Simulation summary

Calculations on Zr2NbAuN [P4/mmm] with DFT-PBEsol yield an elastic tensor component C<sub>33</sub> of 417.6 GPa, an elastic tensor component C<sub>44</sub> of 56.06 GPa, a ν (Hill average) of 0.318, a v<sub>L</sub> (polycrystal) of 5.478 km s⁻¹, a transverse acoustic velocity v<sub>T</sub> in polycrystalline form of 2.832 km s⁻¹ and a θ<sub>D</sub>^el of 371.4 K. Calculations on Cr3Si-type Nb<sub>3</sub>Rh (under biaxial strain of +0.75% in the (001) plane) with PET-MAD-S 1.6 (machine-learned potential) yield a frequency of the lowest Γ-point optical mode (negative values denote imaginary frequencies) of 116.5 cm-1. With PET-MAD-S 1.6 (machine-learned potential), we obtain for francium rubidium hydride (Fr<sub>2</sub>RbH<sub>3</sub>) [No. 139] (under biaxial strain of -1% in the (100) plane) a total energy per atom referenced to zero strain of 0.516 meV per atom and an average of the two in-plane principal stresses (tension taken as positive) of -0.264 GPa. Calculations on BiTeF [No. 186] (under biaxial strain of -1% in the (0001) plane) with PBE0-1/3+SOC yield a calculated direct gap E<sub>g</sub>,dir of 2.370 eV, a total energy per atom referenced to zero strain of 1.458 meV per atom and an average of the two in-plane principal stresses (tension taken as positive) of -0.819 GPa. With DFT-HSE06, we obtain for CaTl2SiSe4 [I-42m] a V/N of 28.7 Å^3/atom. Calculations on NbPd<sub>4</sub> intermetallic [No. 87] with DFT (LDA) yield a density of electronic states g(E) within roughly 0.2 eV on either side of the Fermi level of 0.747 states/eV per atom. Calculations on Al<sub>4</sub>PBiSb<sub>2</sub> [No. 115] with DFT-HSE06 yield a calculated band-gap energy of 1.08 eV. Calculations on Zn<sub>5</sub>S<sub>3</sub>Te<sub>2</sub> [No. 5] (uniaxial strain ∥ [010]: -1.5%) with Stillinger-Weber (force field) (remark: without LO-TO splitting) yield a highest phonon wavenumber at q = 0 (without LO–TO splitting) of 441 cm-1. With DFT-PBEsol, we obtain for LiNbO3-type ZnSnO3 [R3c] (+2% biaxial strain in the (11-20) plane) a V/N of 11.5 Å^3/atom. With DFT (LDA), we obtain for yttrium scandium oxide (YScO<sub>4</sub>) [No. 8] (remark: doubtful) a m<sub>e</sub>* of 1.13 mₑ. Experimentally, NaMgSb (P4/nmm) has a volume of 27.57 Å³/atom (diffraction). Calculations on sodium magnesium antimonide (NaMgSb) [No. 216] with rSCAN yield a V/N of 27.9 Å^3/atom. With HSE12, we obtain for Ca2Sn3Al [Cm] (on the lattice of Ca2Ga3Al) a density of electronic states g(E) within roughly 0.2 eV on either side of the Fermi level of 0.347 states/eV per atom. With DFT-r2SCAN, we obtain for Cr<sub>7</sub>Ir intermetallic [No. 139] (remark: doubtful) an E<sub>f</sub> of -0.01 eV atom⁻¹. With PET-MAD-S 1.6 (machine-learned potential), we obtain for lithium phosphide (Li<sub>7</sub>P) [No. 225] (remark: without LO-TO splitting) a highest phonon wavenumber at q = 0 (without LO–TO splitting) of 420 cm-1. Calculations on Na<sub>3</sub>TaSeS<sub>3</sub> [No. 8] with DFT-PBEsol yield an ε(0) of 6.3. With r²SCAN+rVV10, we obtain for Cu4Fe2SiGeS8 [Pm] a largest local spin magnetic moment μ<sub>spin</sub> of 3.302 μ_B. Calculations on CuPdAg<sub>4</sub> intermetallic [No. 12] with DFT (LDA) yield a density of electronic states g(E) within roughly 0.2 eV on either side of the Fermi level of 0.312 states/eV per atom. Calculations on In<sub>5</sub>As<sub>2</sub>Sb<sub>3</sub> [No. 44] (under biaxial strain of -4.5% in the (001) plane) with r²SCAN+D4 yield a V/N of 30.6 Å^3/atom. With rVV10, we obtain for W3TiSe4Te4 [Pmm2] a density of electronic states g(E) within roughly 0.4 eV on either side of the Fermi level of 0.429 states/eV per atom, a Voigt–Reuss–Hill shear modulus of 25.64 GPa, an aggregate Young's modulus Y (VRH) of 64.04 GPa and a ν (Hill average) of 0.249. With SG4, we obtain for calcium aluminum sulfide (CaAl<sub>2</sub>S<sub>4</sub>) [No. 97] (remark: without LO-TO splitting) a highest phonon wavenumber at q = 0 (without LO–TO splitting) of 508 cm-1. With PET-MAD-S 1.6 (machine-learned potential), we obtain for Zr<sub>2</sub>AgIn intermetallic [No. 123] a Voigt–Reuss–Hill shear modulus of 34.64 GPa, an aggregate Young's modulus Y (VRH) of 92.59 GPa, an elastic tensor component C<sub>11</sub> of 120.6 GPa, an elastic tensor component C<sub>12</sub> of 78.82 GPa, an elastic tensor component C<sub>13</sub> of 82.46 GPa and an elastic tensor component C<sub>33</sub> of 119.9 GPa. With GAM, we obtain for SrZrCu<sub>2</sub>Zn<sub>2</sub> intermetallic [No. 164] an E<sub>f</sub> of 0.04 eV atom⁻¹. With DFT-PBEsol, we obtain for AgBiSBr<sub>2</sub> [No. 63] (at the lattice parameters of AgBiSCl<sub>2</sub>) a calculated direct gap E<sub>g</sub>,dir of 0.584 eV. Calculations on K3GeSe3 [C2/m] (-3.6% biaxial strain in the (010) plane) with DFT-r2SCAN yield a frequency of the lowest Γ-point optical mode (negative values denote imaginary frequencies) of 49.54 cm-1, an average electronic part of the relative permittivity of 4.119 and a directionally averaged long-wavelength refractive index of 2.030.